First-principles data

MnRh2Al3 (P4/mmm), -0.75% biaxial strain in the (001) plane; r2SCAN (remark: without LO-TO splitting); top zone-centre optical mode: 395 cm-1
AlIn$_3$Mn$_2$ (Fmmm); r2SCAN; formation energy per atom: -0.02 eV/atom
AuRu (P4/nmm), lattice fixed to that of NiAu; PBEsol; minimum optical phonon frequency ω$_{min}$ at the Γ point (imaginary modes negative): 137.8 cm-1
gallium(III) selenide (I4$_1$md), (001)-plane biaxial strain: +1.2%; r2SCAN; ε(0): 8.0
CoMg$_2$Sn (P6$_3$/mmc); r2SCAN (remark: without LO-TO splitting); top zone-centre optical mode: 290 cm-1
marcasite-type FeSe2 (Pnnm), at 2 GPa; PBEsol; Hill-averaged shear modulus G$_H$: 106.3 GPa; Young's modulus (Voigt–Reuss–Hill average): 257.5 GPa; Poisson's ratio (Voigt–Reuss–Hill average): 0.212; polycrystalline P-wave velocity: 6.207 km s⁻¹; polycrystalline shear wave velocity: 3.754 km s⁻¹
2H-TaS2 (P63/mmc), -1.5% biaxial strain in the (0001) plane; HSE06+D3(BJ) (remark: without LO-TO splitting); top zone-centre optical mode: 428 cm-1 [measured: unstrained TaS2 (2H, P63/mmc): highest zone-centre phonon 400 cm⁻¹ (Raman spectroscopy)]
Ga$_4$S$_5$Se$_3$ (P1), (001)-plane biaxial strain: +1.2%; LDA; mean atomic volume: 21.6 A^3/atom
In$_2$Te (C2/m); LDA (remark: doubtful); mean density of states in a window of roughly ±0.2 eV centred on E$_F$: 0.424 states/eV per atom
CsScTe$_2$ (Ama2); SOGGA; formation energy per atom: -1.04 eV/atom
MgSc2O (R3m); HSE06; mean density of states in a window of roughly ±0.2 eV centred on E$_F$: 0.543 states/eV per atom; average v$_F$: 3.654 10⁵ m/s
NbIrSi2 (Pmc21); PBEsol (remark: without LO-TO splitting); top zone-centre optical mode: 492 cm-1